1. Ba7In3O2 in Cmmm: rev-vdW-DF2 formation energy per atom -1.19 eV atom⁻¹
2. BCLi in P63/mmc: r²SCAN+rVV10 V/N 7.5 A^3/atom
3. CrF3K in I4/mcm: r²SCAN+U site magnetic moment (max.) 3.10 μB, saturation magnetic polarisation J_s 0.00 T, energy change from FM to the most stable non-FM ordering -4 meV per magnetic atom [measured: CrF3K (monoclinic perovskite (I112/m), C2/m): ordered moment 3.34 μB (for Cr, 10 K, neutron powder diffraction)]
4. S2SnTi in R-3m, (01-12) face: r2SCAN meta-GGA surface energy γ 0.42 J/m²